DFT results

Formula; Space group; Functional; Volume [Å^3/atom]; expt.
TiP₂S₆; Fdd2; r²SCANh; 26; volume 24.13 Å³/atom (diffraction)
niobium germanide NbGe₅; P1; DFT-r2SCAN; 20; -
Hg₄SiO₄; I4₁/a; r²SCAN+rVV10; 17; -
GeTeS; I-42d; r²SCAN+rVV10; 30; -